First-principles data

Formula	Symmetry	System	Theory	Result	expt.
CsBiHf2O6	Pmc21	compare: mixture	PBEsol against the same mixture	energy above the competing phase assemblage at the GGA-PBEsol level 27 meV atom⁻¹	-
NaCoAsO4	P21	-	DFT (PBE)	maximum local magnetic moment 2.32 μ_B; net magnetization 0.00 T; min(E_non-FM) − EFM -8 meV per magnetic atom	-
BaMnSbF	P4/nmm	-	r2SCAN+U	total magnetic moment per atom 0.00 μ_B/atom	-
RbS5SbY2	C2/m, #12	-	r2SCAN+rVV10	theoretical Eg^dir 1.93 eV	-
CoCs2O3	Cmcm, #63	-	DFT (PBE)	volume 23.1 Å^3/atom	-
EuLaO6ScZr	P21, #4	-	r2SCAN meta-GGA	D_calc 6.42 g/cm³; energy above the convex hull of competing phases 3 meV atom⁻¹; cohesive energy of the solid 6.99 eV/atom	-
CrAu3	Pm-3m	-	DFT (PBE)	ΔEf 0.06 eV/atom	-
Br3ClO3S2	P3, #143	-	r2SCAN+D4	total magnetic moment per atom 0.00 μ_B/atom	-
Br2I4PdTl2	P21/c, #14	-	r2SCAN+rVV10	total magnetic moment per atom 0.00 μ_B/atom	-
CCdN2	R-3m, #166	-	r2SCAN meta-GGA	D_calc 4.79 g/cm³; energy above the convex hull of competing phases -13 meV atom⁻¹; cohesive energy of the solid 4.59 eV/atom	-
Mo6PaS8	R-3, #148	-	r2SCAN meta-GGA	D_calc 6.50 g/cm³; energy above the convex hull of competing phases -49 meV atom⁻¹; cohesive energy of the solid 5.25 eV/atom	-
Cu4La13Mg4Sm3	R3m, #160	-	r2SCAN meta-GGA	volume 31.0 Å^3/atom	-
AgBI4	I222	-	r2SCAN+rVV10	volume 35.4 Å^3/atom	-
CaCu3O12Si4	Im-3, #204	-	r2SCAN meta-GGA	total magnetic moment per atom 0.15 μ_B/atom	-
Ga2Pd7	C2/m, #12	-	DFT (PBE)	D_calc 10.80 g/cm³; energy above the convex hull of competing phases 30 meV atom⁻¹; cohesive energy of the solid 3.88 eV/atom; electronic density of states at the Fermi level N(EF) 0.46 per eV per atom	-
LuO4Sb	C2/c, #15	-	r2SCAN+rVV10	volume 11.8 Å^3/atom	-
ThAsTe	P4/nmm	-	DFT (PBE)	D_calc 8.70 g/cm³; energy above the convex hull of competing phases 17 meV atom⁻¹; cohesive energy of the solid 5.06 eV/atom; electronic density of states at the Fermi level N(EF) 0.23 per eV per atom	-
BrCl3VZn	Pmc21, #26	-	r2SCAN+U	maximum local magnetic moment 2.40 μ_B; net magnetization 0.00 T; min(E_non-FM) − EFM -117 meV per magnetic atom	-
Ba4Cu3MoO12	C2/m, #12	-	r2SCAN meta-GGA	D_calc 6.45 g/cm³; energy above the convex hull of competing phases 60 meV atom⁻¹; cohesive energy of the solid 4.96 eV/atom	-
BiClMgO2	P4mm, #99	-	r2SCAN+rVV10	D_calc 5.62 g/cm³; energy above the convex hull of competing phases 57 meV atom⁻¹; cohesive energy of the solid 4.33 eV/atom	-
BOF	Amm2	-	r2SCAN+D4	theoretical VBM–CBM gap 7.81 eV	-
CaCsSbSe4	P21, #4	-	r2SCAN+rVV10	D_calc 4.35 g/cm³; energy above the convex hull of competing phases 51 meV atom⁻¹; cohesive energy of the solid 3.48 eV/atom	-
NiGa3	Cmmm	-	r2SCAN meta-GGA	volume 15.7 Å^3/atom	-
La4O4Se3	Amm2	-	r2SCAN meta-GGA	ΔEf -3.13 eV/atom	-
B2Mn3O6	Pnnm, #58	-	r2SCAN meta-GGA	volume 10.3 Å^3/atom	volume 10.35 Å³/atom (diffraction)
Cs3NbSn5	Cmcm, #63	-	DFT (PBE)	total magnetic moment per atom 0.00 μ_B/atom	-
CoI2	I-43m, #217	-	r2SCAN+U	volume 49.8 Å^3/atom	-
AlRb6Sb3	P21/m, #11	-	r2SCAN+rVV10	volume 39.7 Å^3/atom	volume 40.44 Å³/atom (diffraction)
BaFPTc	P4/nmm, #129	-	r2SCAN meta-GGA	total magnetic moment per atom 0.07 μ_B/atom	-
Bi2Pd5	C2/m, #12	-	r2SCAN meta-GGA	ΔEf -0.26 eV/atom	-
O2Rb2	Immm, #71	-	DD-RSH-CAM with spin-orbit coupling	theoretical bandgap difference (lowest direct − fundamental, DD-RSH-CAM) 0.07 eV	-
Cl3Cr	Pm-3m, #221	-	DFT (PBE)	volume 26.1 Å^3/atom	Cl3Cr (P3212): volume 22.60 Å³/atom (diffraction)